Ga$_2$SrAs$_2$ (space group R$\bar{3}$m, rhombohedral) was studied in r2SCAN+rVV10, where its V/N equals 24.1 A^3/atom. Within r2SCAN, Ru$_2$TaZr (space group P4/mmm, tetragonal) is found to have a V/N of 16.5 A^3/atom. Within r2SCAN, GdTiGe (space group I4/mmm) is found to have a V/N of 21.5 A^3/atom. Measurements on it find a volume of 21.33 Å³/atom (diffraction). La4ThBi5 (space group I4/m) was studied in r2SCAN+rVV10, where its V/N equals 35.7 A^3/atom. Ti4AlSi7 (space group Pmm2) was studied in r2SCAN, where its V/N equals 14.3 A^3/atom. CdTe (space group P6422) was studied in r2SCAN+rVV10, where its V/N equals 30.8 A^3/atom. When CdTe (F-43m) is measured, the volume is 34.01 Å³/atom (diffraction). AlAgNa$_2$P$_2$ (space group Cmce, orthorhombic) was studied in r2SCAN+rVV10, where its V/N equals 19.4 A^3/atom. Within r2SCAN, Ni$_4$Mg$_2$C (space group Fd$\bar{3}$m, cubic) is found to have a V/N of 11.3 A^3/atom.